Computed values

Formula; Space group; Case; Functional; Remark; Result; observed
Li2FeBr4; Cmmm; -; TASK; -; maximum local spin moment 3.675 Bohr magnetons; -
Mg2ZnSi(010) surface; Amm2; thickness t = 5.8 Å; DFT-HSE06; -; WF 4.1 eV; -
Li8Te3SeO16; P2; -; DFT-HSE06; -; calculated Eg 3.9 eV; -
VCu2(10-10) surface; P6/mmm; thickness t = 10.7 Å; DFT-r2SCAN; -; WF 5.1 eV; -
V3Zn2N(001) surface; P4_132; thickness t = 4.9 Å; DFT-PBEsol; -; surface energy σ 2.9 J m-2; -
MgC2; P42/mnm; In substituting for Mg, 1 in 16; optB86b-vdW; doubtful: it includes the strain energy of another functional's geometry; substitution energy E_sub 3.2 eV; -
ZnPS3; -; sheet; DFT-PBEsol; -; electron affinity 3.4 eV; -
Sn2GeSe3(11-20) surface; P3m1; thickness t = 6.2 Å; DFT-HSE06; -; calculated Eg 1.0 eV; -
MgPt3; Pm-3m; -; MS2; -; average volume per atom 15 A^3/atom; MgPt3 (P4/mmm): volume 14.00 Å³/atom (diffraction)
MgZn3Se3Te(11-20) surface; R3m; thickness t = 6.2 Å; DFT-PBEsol; -; surface energy σ 0.4 J m-2; -
In2AlAs3(110) surface; Cmc2_1; thickness t = 4.1 Å; DFT-r2SCAN; -; electron affinity 3.4 eV; -
ZnSnPAs; I2_12_12_1; Au_Zn, sublattice concentration 1/8; DFT-r2SCAN; -; "lattice constant a 5.727 Å; length of lattice vector b 5.756 Å; cell length c 11.65 Å; average of the 4 shortest interatomic distances from the doping site 2.472 Å; relative change in volume per atom 0.452 %"; -
ordered Mg0.6Zn0.4(100) surface; Immm; thickness t = 8.8 Å; DFT (LDA); doubtful; N(E) within ~0.2 eV of EF 0.474 states/eV per atom; -
Heusler CeCu2In; -; Va_In^0, supercell of 32 atoms; DFT-PBEsol; doubtful; total magnetic moment per cell 2.409 Bohr magnetons; -
body-centered cubic Au(311) surface; -; thickness t = 9.3 Å; HISS; -; WF 5.2 eV; Au (Fm-3m): work function 5 eV
BaPt4Si4; I4/m; La_Ba, sublattice concentration 1/4; DFT-r2SCAN; -; substitution energy E_sub 0.1 eV; -
MgLaPd2Al; P4/nmm; (100) surface, 6.4 Å film; DFT-HSE06; doubtful: it includes the strain energy of another functional's geometry; surface energy σ 1.1 J m-2; -
In3B2PAs4(100) surface; Imm2; thickness t = 3.8 Å; DFT-r2SCAN; -; "average nearest-neighbour interatomic distance 2.222 Å; height difference between the highest and lowest nuclei in the film 5.008 Å; minimum nearest-neighbour distance 1.863 Å"; -
BaPdCuSb2; P4/nmm; neutral C interstitial, 30-atom cell; r2SCAN+SOC; -; N(E) within ~0.4 eV of EF 0.385 states/eV per atom; -
SrPd3Ga; P4/nmm; -; DFT-HSE06; -; N(E) within ~0.4 eV of EF 0.276 states/eV per atom; -
In2GaTe2Se; I4mm; -; DFT (LDA); doubtful: it includes the strain energy of another functional's geometry; formation energy -0.3 eV per atom; -
La2Si2O7; P1; Se_O (site 1 of 14), sublattice concentration 1/28; DFT-r2SCAN; doubtful: the cell isn't fully relaxed; substitution energy E_sub 4.3 eV; -
VCrFe5; I4mm; -; MACE-MPA-0 (machine-learned potential); -; average volume per atom 12 A^3/atom; -
Mg3BN3; P4/mmm; -; HISS; -; "calculated largest eigenvalue gap in the neighborhood of the Fermi level 2.033 eV; calculated E_gap (HOMO-LUMO) 2.033 eV"; -
VNi3Se4; P-43m; Mn_V, sublattice concentration 1/4; r2SCAN+rVV10; -; "spin polarization near the Fermi level -13.22 %; total magnetic moment per cell 4.286 Bohr magnetons; maximum local spin moment 3.068 Bohr magnetons"; -
Tl2AlF5; I4mm; -; DFT (LDA); -; calculated Eg 4.2 eV; -
Ti5AlPb2(101) surface; I4/mcm; thickness t = 6.9 Å; WC; -; N(E) within ~0.2 eV of EF 1.315 states/eV per atom; -
Zr3Mo3N4; R32; W_Zr, sublattice concentration 1/12; DFT-PBEsol; -; substitution energy E_sub 2.4 eV; -
PdAu3Sn6(11-20) surface; P3m1; thickness t = 9.0 Å; PET-OMat-S (machine-learned potential); -; surface energy σ 0.5 J m-2; -
InGa2AlP4(11-20) surface; P3m1; thickness t = 5.9 Å; HISS; -; calculated Eg 2.1 eV; -
Sc3RhCu2; -; (10-10) film, about 8 Å thick ({211} on the underlying cubic axes), with Au for the outermost Cu; DFT-HSE06; -; N(E) within ~0.2 eV of EF 0.562 states/eV per atom; -
FePt2Ni5; Cmmm; Va_Ni^0 (site 3 of 3), 32-atom supercell, referenced to the pure elements; DFT-PBEsol; -; E_f 1.2 eV; -